DFT results

## Zr2NiPtCu2In2 (P-4m2)
DFT (r2SCAN) results
absorption cross section per unit volume of a small sphere in water from 400 to 700 nm: 12 μm²/μm³
absorption cross section per unit volume of a small sphere in water from 700 to 1350 nm: 4.9 μm²/μm³

## C12H15NO4S (P-1)
r2SCAN+rVV10 results
energy above hull (E_hull): 215 meV/atom
cohesive energy: 4.72 eV atom⁻¹
theoretical density: 1.40 g/cc

## AlGaCu6 (Pmm2)
DFT (r2SCAN) results
volume per atom: 12.1 Å³ per atom

## Pt4Ca2Ge3P (P-4m2)
DFT (r2SCAN) results
phosphorus 3p occupation number per atom: 3.8
barycentre of the filled part of the P 3p band referenced to the Fermi energy: -4.57 eV

## Sr8P2N3 (C2/m)
r2SCAN+rVV10 results
formation energy from the elements: -0.90 eV atom⁻¹

## Bi3TlO4Br2 (Amm2)
DFT (r2SCAN) results
energy above hull (E_hull): 9 meV/atom
cohesive energy: 3.52 eV atom⁻¹
theoretical density: 8.21 g/cc
formation energy with SOC: -1.077 eV atom⁻¹

## Zr3ON (R-3)
DFT (r2SCAN) results
remark: metallic, and in good metals electrons carry most of the heat
electronic thermal conductivity from the Wiedemann–Franz law at room temperature: 8.9 W m⁻¹ K⁻¹
Pugh's ductility index (B/G): 1.74
vl: 7.00 km s⁻¹
transverse sound velocity: 3.99 km s⁻¹
average sound speed v_avg: 4.44 km s⁻¹
Debye temperature (ΘD): 543 K
κL,min: 1.4 W m⁻¹ K⁻¹

## RhCo2Y5 (I4/mcm)
DFT (r2SCAN) results
average Bader charge of Y: 1.33 e
average Bader charge of Co: -1.88 e
average Bader charge of Rh: -2.88 e

## Sc2SnSe4 (C2/m)
r2SCAN+rVV10 results
scandium 3d occupation number per atom: 1.6
tin 5s occupation number per atom: 1.9
Sn 5s-band center vs. VBM (occupied states): -6.03 eV
tin 5p occupation number per atom: 1.6
selenium 4p occupation number per atom: 4.7
Se 4p-band center vs. VBM (occupied states): -3.09 eV

## Zn4Rh5Ta (P4/mmm)
DFT (r2SCAN) results
CIELAB lightness L*: 77
CIELAB a* (+ red, − green): -1
b* (CIELAB color): 3
C*: 3

## CuSe2Br6 (P-1)
r2SCAN+rVV10 results
E(VB) − E(VB−1) in the spin channel of the valence-band maximum: 0.52 eV

## FeSi (Pm-3m)
DFT (r2SCAN) results
bulk modulus K: 273 GPa
experimental value: bulk modulus 225 GPa (powder, experimental equation of state to 67 GPa)